Computed values

Cd₂SnSiAs₄ (#82) by HSEsol+SOC => calculated band gap 0.66 eV
Li4Sn2Se3STe2 (P1) by r2SCAN0 => calculated smallest direct gap 3.684 eV
Sc₂GaP (#166) by GGA-PBEsol => volume 19.4 Å³/atom
CdInAlSe₄ (#82), at the lattice parameters of MgInAlSe₄ by HSE => calculated smallest direct gap 2.395 eV
LuMn2O6 (P-31m) by HSE => density of states within about 0.2 eV of the Fermi level 0.329 states/eV per atom, spin polarisation near the Fermi level 100 %, largest spin moment on one atom 2.571 μB
AlCd (P-6m2), 1 + 1 superlattice by GGA-PBEsol => density 6.004 g/cm³, mean distance to the nearest neighbour 2.939 Å, lattice constant a 2.939 Å, lattice constant c 5.155 Å, mean distance from Cd to its 12 nearest neighbours 3.012 Å, mean distance from Al to its 12 nearest neighbours 3.012 Å
HfSnPt2Se8 (P2/m), +2.4% uniaxial strain along [100], other dimensions held by HSE06+D3(BJ) => calculated band gap 0.46 eV
WC-type NbN (P-6m2), -3% biaxial strain in the (10-10) plane by GGA-PBEsol => density of states within about 0.2 eV of the Fermi level 0.125 states/eV per atom, Drude plasma energy (mean over directions) 2.451 eV, resistivity times mean free path, ρλ (mean over directions) 37.17 10⁻¹⁶ Ω m², energy relative to the unstrained cell 47.44 meV/atom, mean in-plane stress, positive in tension -25.05 GPa; vs measured: NbN (Fm-3m): plasma energy = 8.89 eV (film, Drude-Lorentz fit to a published dielectric function)
CrB-type ScSi (#63) by OFR2 => density of states within about 0.2 eV of the Fermi level 0.505 states/eV per atom, mean Fermi velocity 4.308 10⁵ m/s
Ca₃As₂P (#189), uniaxially strained by -1.5% along [0001] by GGA-PBEsol => volume 24.5 Å³/atom
NaCeOsH₆ (#216), pressure: 8 GPa by HSE => net moment 0.11 μB/atom
Ba₃Zr₂PbO₉ (#164) by B1WC => calculated smallest direct gap 4.540 eV
ordered Rb₂S₀.₅Se₀.₅ (#123), +0.5% (001) biaxial strain by vdW-DF-cx => energy relative to the unstrained cell 0.226 meV/atom, mean in-plane stress, positive in tension 0.171 GPa
SrCa₂Ga₂As₄ (#12) by HISS => calculated band gap 0.65 eV
Zr₆CoIn₂ (#189) by HSE => calculated band gap 0.00 eV
BeZnS₂ (#115) by WC => mean electron mass 0.41 m_e
TiRu5 (Cmmm) by r²SCAN => lattice constant a 3.785 Å, lattice constant b 11.77 Å, lattice constant c 3.768 Å, density 10.95 g/cm³, mean distance to the nearest neighbour 2.613 Å
ordered Mg₀.₇₅Zn₀.₂₅O (#25), pressure: 4 GPa by HSE => calculated band gap 3.67 eV
BaPd₂Sb (#166) by HSE => density of states within about 0.2 eV of the Fermi level 0.411 states/eV per atom, mean Fermi velocity 6.029 10⁵ m/s
MnTlAl₂ (#139) by r²SCAN (remark: not the ground state; without LO-TO splitting) => top optical phonon 240 cm-1
In₃PAsSb (#156) by r²SCAN => volume 29.7 Å³/atom
KTlPbI₄ (#8) by PET-OMat-S (machine-learned potential) => volume 45.9 Å³/atom
VMo₂ (#139) by HSE => lowest optical phonon at the zone centre (negative if imaginary) 204.9 cm⁻¹
ordered Sn₀.₂₅Ge₀.₇₅ (#160) by HSE => density of states within about 0.2 eV of the Fermi level 0.026 states/eV per atom